Formula, Symmetry, System, Method, Remark, Result, observed
NbW3S2Se6, Cm, +0.8% (001) biaxial strain, PBE+D3(BJ), -, lattice parameter a 25.89 angstrom; lattice parameter b 3.311 angstrom; cell length c 5.674 angstrom; crystal density 8.283 g/cm3; average nearest-neighbor distance ⟨dNN⟩ 2.482 angstrom; shortest S–neighbor distance in the first coordination shell 2.410 angstrom, -
Na6LiCuS4, C2/m, -, PBEsol, doubtful, reciprocal of the direction-averaged inverse hole effective mass 2.344 m0, -
tellurium-I, -, "-4.5% [1-100] uniaxial strain, lateral dimensions fixed", PET-OMat-S+D3(BJ) (machine-learned potential), -, lowest ω_opt(Γ) (< 0 if imaginary) 78.09 cm-1, -
Zr2PdPtGeSi, Pmm2, -, PBE, -, crystal density 8.349 g/cm3; average nearest-neighbor distance ⟨dNN⟩ 2.648 angstrom; lattice parameter a 4.340 angstrom; lattice parameter b 4.355 angstrom; cell length c 6.152 angstrom; ⟨d⟩ from the Zr site to its 4 NNs 2.663 angstrom, -
ordered MgSe0.8Te0.2, I-4m2, -, PET-OMat-S (machine-learned potential), -, bulk modulus K 42 GPa, -
InBN2, P-6m2, -, vdW-DF-cx, -, volume per atom 14.8 Å³/atom, -
Mg2SSe, P3m1, -, PET-MAD-S 1.6 (machine-learned potential), without LO-TO splitting, top zone-centre optical mode 335 cm-1, -
MgTiO3 (magnesium titanate), P4mm, -, SevenNet-l3i5 (machine-learned potential), without LO-TO splitting, top zone-centre optical mode 822 cm-1, "MgTiO3 (R-3): highest zone-centre phonon 714 cm⁻¹ (powder, 293 K, Raman spectroscopy)"